When Ca2 N4 Sr1 W1 (space group Pmn2_1) is calculated with hybrid DFT (HSE06), the calculated lowest direct bandgap is 3.755 eV and the 50th-percentile optical transition energy is 7.721 eV.

When ordered In0.25Sc0.75N (space group R3m) (+3.6% biaxial strain in the (0001) plane, other dimensions held) is calculated with evGW0@r2SCAN, the calculated lowest direct bandgap is 2.333 eV.

We ran M06-HF on Cd1 S5 Se1 Zn5 (space group P3m1) and found that its calculated lowest direct bandgap is 7.599 eV.

When alpha-BaZrP2O8 is calculated with rSCAN, the calculated lowest direct bandgap is 4.999 eV.

When Ge3O4 (space group Pbam) (+3.38% shear strain between [100] and [010]) is calculated with hybrid DFT (HSE06), the calculated lowest direct bandgap is 2.307 eV.

We ran optB88-vdW on C6H3I2NO3 (space group P-1) and found that its calculated lowest direct bandgap is 1.672 eV.

We ran DFT (r2SCAN) on ordered Y3Sc0.5Ga0.5N4 (space group P2/m) (+1.5% biaxial strain in the (001) plane) and found that its calculated lowest direct bandgap is 0.744 eV.

When Na2 Sc1 Te4 Y1 (space group P2/m) is calculated with hybrid DFT (HSE06), the calculated lowest direct bandgap is 1.639 eV and the hole effective mass (harmonic mean over directions) is 0.319 m_e.

We ran HISS on C3H5N3O8 (space group Cmc2_1) (at 8 GPa) and found that its calculated lowest direct bandgap is 6.353 eV and its hole effective mass (harmonic mean over directions) is 4.324 m_e.

We ran DFT (r2SCAN) on ordered Ga0.2Al0.8As0.8Sb0.2 (space group Imm2) (+1.5% biaxial strain in the (001) plane) and found that its calculated lowest direct bandgap is 1.265 eV.

When unstrained Cu2ZnGeS4 (Pmn21) is measured, the smallest direct gap is 2.38 eV (300 K, electrolyte electroreflectance). When wurtzite-stannite Cu2ZnGeS4 (-0.8% uniaxial strain along [010]) is calculated with HSEsol, the calculated lowest direct bandgap is 1.749 eV.

When Cs1 F6 K1 Te1 (space group P312) (+2.4% shear strain between [0001] and [11-20]) is calculated with DFT (PBEsol), the calculated lowest direct bandgap is 4.200 eV.

When C8H8I4 (space group P2_1/c) (+1% uniaxial strain along [010]) is calculated with DSH, the calculated lowest direct bandgap is 4.614 eV.

We ran hybrid DFT (HSE06) on As1 In1 Na1 (space group C2/m) and found that its calculated lowest direct bandgap is 0.920 eV and its hole effective mass (harmonic mean over directions) is 0.402 m_e.

When CH8N4O4Te (space group P-1) is calculated with RS-DDH, the calculated lowest direct bandgap is 6.212 eV.

We ran DFT-LDA on BaSrSeTe (space group R3m) and found that its calculated lowest direct bandgap is 2.467 eV.